Calculated properties

Q: What does rVV10 give for Ca2CrO3Cl (P4/nmm)?
A: The density is 3.545 g/cm³, the mean distance to the nearest neighbour is 2.173 Å, the lattice constant a is 3.868 Å, the lattice constant c is 13.50 Å and the mean distance from the Cl site to its 9 nearest neighbours is 3.059 Å.

Q: What does r2SCAN give for PtZrGe (Pnma)?
A: The volume is 17.1 Å³ per atom.
In experiments on PtZrGe (Pnma), the volume is 16.91 Å³/atom (295 K, diffraction).

Task: estimate the SG4 result for Zn3Sn2MgO6 (P4mm).
Answer: onset of strong absorption (10 per μm) 2.358 eV, reflectance at 589 nm 22.35 %, refractive index at 589 nm 2.760, extinction coefficient at 589 nm 0.284, refractive index at 193 nm 1.762 and extinction coefficient at 193 nm 1.254

Q: What does LAK give for TaP (I41md) (+1.6% uniaxial strain along [110])?
A: The volume is 16.2 Å³ per atom.

Q: What does PBEsol+DMFT give for Cr6CoRh (P-4m2)?
A: The largest lasting moment of a d shell in the paramagnet is 0.525 μB, the largest instantaneous moment of a d shell is 2.085 μB and the mass enhancement of the quasiparticles is 1.487.

Q: What does PBEsol give for sodium aurate (Cmcm)?
A: The calculated band gap is 0.96 eV.

Q: What does HSE06 give for sinoite (disilicon dinitride oxide) (+1.2% shear strain between [100] and [010])?
A: The electron effective mass is 0.46 electron masses.

Task: estimate the PBEsol result for RhCoTiSi (Cmmm) (at 5 GPa).
Answer: volume 12.3 Å³ per atom

Q: What does DSH give for C4H8N3O4As (P1)?
A: The calculated band gap is 6.49 eV.

Q: What does PET-OMat-S (machine-learned potential) give for iron chromium sulfide (Fd-3m) (+1% uniaxial strain along [001])?
A: The energy relative to the unstrained cell is 0.446 meV/atom and the uniaxial stress, positive in tension is 0.818 GPa.

Q: What does r2SCAN give for MgCd2Te3 (C222) (C222 order with 13% unlike pairs)?
A: The energy relative to the C2 order is -0.943 meV/atom.

Q: What does MACE-MPA-0 (machine-learned potential) give for Nb5Ga2C3 (R-3m) (remark: without LO-TO splitting)?
A: The highest zone-center phonon is 563 cm⁻¹.

Task: estimate the optPBE-vdW result for Pt7V (Fm-3m) (at 2 GPa).
Answer: volume 15.5 Å³ per atom

Task: estimate the r2SCAN+rVV10 result for ZnCN2 (R-3m) (-1% uniaxial strain along [1-100]).
Answer: energy relative to the unstrained cell 0.471 meV/atom and uniaxial stress, positive in tension -1.292 GPa

Q: What does WC give for HgGeH6 (Fm-3m)?
A: The density of states within about 0.2 eV of the Fermi level is 0.125 states/eV per atom.

Task: estimate the r2SCAN+rVV10 result for ScBN2 (P3m1).
Answer: density 3.607 g/cm³, mean distance to the nearest neighbour 1.838 Å, lattice constant a 2.900 Å, lattice constant c 15.88 Å and mean distance from the Sc site to its 3 nearest neighbours 1.935 Å